crystal	space group	case	functional	remark	result	experimental value
Sr3In3Ge2TaO14	P321	-	DFT (PBEsol)	-	elastic stiffness c33 182.2 GPa; elastic stiffness c44 18.30 GPa; Poisson's ratio (Voigt–Reuss–Hill average) 0.419; vL (polycrystal) 4.480 km/s; polycrystalline shear wave velocity 1.675 km/s; elastic-constant Debye temperature TD 230.8 K	-
Si2Ge3C	#156	-	DFT (PBEsol)	-	elastic stiffness c33 221.2 GPa; elastic stiffness c44 49.40 GPa; Poisson's ratio (Voigt–Reuss–Hill average) 0.277; empirically predicted hardness HV 7.082 GPa; vL (polycrystal) 5.862 km/s; polycrystalline shear wave velocity 3.258 km/s	-
VIr7	#187	-	DFT (PBEsol)	-	elastic stiffness c33 700.7 GPa; elastic stiffness c44 125.5 GPa; Poisson's ratio (Voigt–Reuss–Hill average) 0.294; vL (polycrystal) 5.383 km/s; polycrystalline shear wave velocity 2.908 km/s; elastic-constant Debye temperature TD 402.2 K	-
VRu7	P-6m2	-	DFT (r2SCAN)	-	elastic stiffness c33 621.0 GPa; elastic stiffness c44 178.7 GPa; Poisson's ratio (Voigt–Reuss–Hill average) 0.259; vL (polycrystal) 6.950 km/s; polycrystalline shear wave velocity 3.963 km/s; elastic-constant Debye temperature TD 551.5 K	-
V2PtNi3	#123	-	DFT (PBEsol)	-	elastic stiffness c33 328.9 GPa; elastic stiffness c44 125.8 GPa; Poisson's ratio (Voigt–Reuss–Hill average) 0.336; vL (polycrystal) 5.718 km/s; polycrystalline shear wave velocity 2.841 km/s; elastic-constant Debye temperature TD 414.7 K	-
Ca2PdAu3In2	#156	-	DFT (PBEsol)	-	elastic stiffness c33 116.9 GPa; elastic stiffness c44 28.64 GPa; Poisson's ratio (Voigt–Reuss–Hill average) 0.342; vL (polycrystal) 3.517 km/s; polycrystalline shear wave velocity 1.725 km/s; elastic-constant Debye temperature TD 208.3 K	-
A-type yttrium(III) oxide	#164	-	DFT (PBEsol)	-	elastic stiffness c33 181.6 GPa; elastic stiffness c44 87.21 GPa; Poisson's ratio (Voigt–Reuss–Hill average) 0.347; vL (polycrystal) 6.229 km/s; polycrystalline shear wave velocity 3.011 km/s; elastic-constant Debye temperature TD 425.8 K	Y2O3 (Ia-3): Poisson's ratio 0.3 (polycrystal, 99.99% dense, ultrasonic pulse-echo), longitudinal speed of sound 6.931 km/s (polycrystal, 99.7% dense, ultrasonic), transverse speed of sound 3.712 km/s (polycrystal, 99.7% dense, ultrasonic), Debye temperature 451 K
NiAgCu2In2	#156	-	DFT (PBEsol)	-	elastic stiffness c33 223.3 GPa; elastic stiffness c44 33.79 GPa; Poisson's ratio (Voigt–Reuss–Hill average) 0.355; vL (polycrystal) 4.277 km/s; polycrystalline shear wave velocity 2.026 km/s; elastic-constant Debye temperature TD 274.8 K	-
PbB2SnO6	#148	-	DFT (PBEsol)	-	elastic stiffness c33 116.2 GPa; elastic stiffness c44 40.50 GPa; Poisson's ratio (Voigt–Reuss–Hill average) 0.322; vL (polycrystal) 5.466 km/s; polycrystalline shear wave velocity 2.804 km/s; elastic-constant Debye temperature TD 407.2 K	-
VSiP	#129	cell parameters taken from TaSiP	DFT (r2SCAN)	-	elastic stiffness c33 225.9 GPa; elastic stiffness c44 57.60 GPa; Poisson's ratio (Voigt–Reuss–Hill average) 0.151; vL (polycrystal) 7.101 km/s; polycrystalline shear wave velocity 4.551 km/s; elastic-constant Debye temperature TD 602.2 K	-
RhPdAs	#129	-	DFT (r2SCAN)	-	elastic stiffness c33 303.9 GPa; Poisson's ratio (Voigt–Reuss–Hill average) 0.388; vL (polycrystal) 4.660 km/s; polycrystalline shear wave velocity 1.992 km/s; elastic-constant Debye temperature TD 268.5 K	-
Ba2TaGeO6	P4/mmm	on the lattice of Ba2TaSnO6	hybrid DFT (HSE06)	-	elastic stiffness c33 95.85 GPa; elastic stiffness c44 79.81 GPa; Poisson's ratio (Voigt–Reuss–Hill average) 0.162; vL (polycrystal) 5.029 km/s; polycrystalline shear wave velocity 3.193 km/s; elastic-constant Debye temperature TD 428.8 K	-
MgPt6Ga	#123	-	hybrid DFT (HSE06)	-	elastic stiffness c33 313.2 GPa; elastic stiffness c44 110.3 GPa; Poisson's ratio (Voigt–Reuss–Hill average) 0.331; vL (polycrystal) 4.398 km/s; polycrystalline shear wave velocity 2.210 km/s; elastic-constant Debye temperature TD 299.8 K	-
Au4Ge	I4/m	-	hybrid DFT (HSE06)	-	elastic stiffness c33 137.7 GPa; elastic stiffness c44 27.25 GPa; Poisson's ratio (Voigt–Reuss–Hill average) 0.427; vL (polycrystal) 3.083 km/s; polycrystalline shear wave velocity 1.100 km/s; elastic-constant Debye temperature TD 142.9 K	-
Mg3CoAu2	#123	-	DFT (PBEsol)	-	elastic stiffness c33 115.0 GPa; elastic stiffness c44 65.41 GPa; Poisson's ratio (Voigt–Reuss–Hill average) 0.320; vL (polycrystal) 4.071 km/s; polycrystalline shear wave velocity 2.095 km/s; elastic-constant Debye temperature TD 277.8 K	-
Sc2FeAl4Si2	I4/mmm	-	HSEsol	-	elastic stiffness c33 224.2 GPa; elastic stiffness c44 60.29 GPa; Poisson's ratio (Voigt–Reuss–Hill average) 0.250; vL (polycrystal) 7.536 km/s; polycrystalline shear wave velocity 4.351 km/s; elastic-constant Debye temperature TD 569.2 K	-
Cs2Ca2AsSb	#99	-	DFT (r2SCAN)	-	elastic stiffness c33 29.89 GPa; elastic stiffness c44 5.81 GPa; Poisson's ratio (Voigt–Reuss–Hill average) 0.278; vL (polycrystal) 2.996 km/s; polycrystalline shear wave velocity 1.661 km/s; elastic-constant Debye temperature TD 160.3 K	-
Cs2SnCl4I2	#139	-	BEEF-vdW	-	elastic stiffness c33 12.50 GPa; elastic stiffness c44 6.32 GPa; Poisson's ratio (Voigt–Reuss–Hill average) 0.284; vL (polycrystal) 2.135 km/s; polycrystalline shear wave velocity 1.173 km/s; elastic-constant Debye temperature TD 113.8 K	-
Ta2CSeTe	#156	-	rev-vdW-DF2	-	elastic stiffness c33 70.25 GPa; elastic stiffness c44 25.99 GPa; Poisson's ratio (Voigt–Reuss–Hill average) 0.195	-
CoRhNi4Zn2C2	#139	-	DFT (r2SCAN)	-	elastic stiffness c33 450.1 GPa; elastic stiffness c44 68.47 GPa; Poisson's ratio (Voigt–Reuss–Hill average) 0.332; vL (polycrystal) 6.275 km/s; polycrystalline shear wave velocity 3.146 km/s; elastic-constant Debye temperature TD 475.9 K	-
CsYbS2	#194	-	DFT (PBEsol)	-	elastic stiffness c33 97.95 GPa; elastic stiffness c44 27.36 GPa; Poisson's ratio (Voigt–Reuss–Hill average) 0.249; vL (polycrystal) 3.897 km/s; polycrystalline shear wave velocity 2.252 km/s; elastic-constant Debye temperature TD 248.4 K	-
MgCdSe2	#115	-	DFT (PBEsol)	-	elastic stiffness c33 59.45 GPa; elastic stiffness c44 21.92 GPa; Poisson's ratio (Voigt–Reuss–Hill average) 0.363; vL (polycrystal) 3.942 km/s; polycrystalline shear wave velocity 1.828 km/s; elastic-constant Debye temperature TD 204.2 K	-
Ta2Co5NiAl4	#139	-	DFT (PBEsol)	-	elastic stiffness c33 319.7 GPa; elastic stiffness c44 136.8 GPa; Poisson's ratio (Voigt–Reuss–Hill average) 0.278; vL (polycrystal) 6.106 km/s; polycrystalline shear wave velocity 3.384 km/s; elastic-constant Debye temperature TD 488.7 K	-
Ti4InAs3	#194	-	DFT (r2SCAN)	-	elastic stiffness c33 164.3 GPa; elastic stiffness c44 89.20 GPa; Poisson's ratio (Voigt–Reuss–Hill average) 0.267; vL (polycrystal) 5.598 km/s; polycrystalline shear wave velocity 3.156 km/s; elastic-constant Debye temperature TD 396.2 K	-
α-cristobalite silicon(IV) oxide	#92	-	rev-vdW-DF2	-	elastic stiffness c33 42.10 GPa; elastic stiffness c44 65.55 GPa; Poisson's ratio (Voigt–Reuss–Hill average) -0.051; vL (polycrystal) 5.608 km/s; polycrystalline shear wave velocity 4.061 km/s; elastic-constant Debye temperature TD 548.0 K	C33 42.4 GPa (Brillouin scattering), C44 67.2 GPa (single crystal, Brillouin scattering), Poisson's ratio -0.16 (α-cristobalite, average over directions), Debye temperature 475 K (cristobalite, low-temperature limit); SiO2 (amorphous): longitudinal speed of sound 5.95 km/s, transverse speed of sound 3.76 km/s
Ti3Ru5	#123	-	DFT (PBEsol)	-	elastic stiffness c33 397.1 GPa; elastic stiffness c44 102.9 GPa; Poisson's ratio (Voigt–Reuss–Hill average) 0.309; vL (polycrystal) 6.395 km/s; polycrystalline shear wave velocity 3.363 km/s; elastic-constant Debye temperature TD 463.9 K	-
ScIrCoB2	#119	-	DFT (PBEsol)	-	elastic stiffness c33 332.2 GPa; elastic stiffness c44 126.5 GPa; Poisson's ratio (Voigt–Reuss–Hill average) 0.260; vL (polycrystal) 6.364 km/s; polycrystalline shear wave velocity 3.623 km/s; elastic-constant Debye temperature TD 538.4 K	-
NbAlCo	#194	-	hybrid DFT (HSE06)	doubtful: a missing or small moment may come from starting with too little spin, or none	elastic stiffness c33 342.4 GPa; elastic stiffness c44 81.04 GPa	-
1T-hafnium(IV) selenide	#164	-	rev-vdW-DF2	-	elastic stiffness c33 40.21 GPa; elastic stiffness c44 12.49 GPa; Poisson's ratio (Voigt–Reuss–Hill average) 0.208	-
silver gallium ditelluride	#122	-	DFT (LDA)	-	elastic stiffness c33 69.70 GPa; elastic stiffness c44 25.94 GPa; Poisson's ratio (Voigt–Reuss–Hill average) 0.353; vL (polycrystal) 3.672 km/s; polycrystalline shear wave velocity 1.751 km/s; elastic-constant Debye temperature TD 190.4 K	longitudinal speed of sound 2.99 km/s, Debye temperature 212 K (chalcopyrite)
Zr3Se2Te4	#164	-	rVV10	-	elastic stiffness c33 43.37 GPa; elastic stiffness c44 13.45 GPa; Poisson's ratio (Voigt–Reuss–Hill average) 0.236	-
AlB6As7	#146	-	DFT (PBEsol)	-	elastic stiffness c33 288.2 GPa; elastic stiffness c44 92.55 GPa; Poisson's ratio (Voigt–Reuss–Hill average) 0.180; empirically predicted hardness HV 15.33 GPa; vL (polycrystal) 7.259 km/s; polycrystalline shear wave velocity 4.533 km/s	-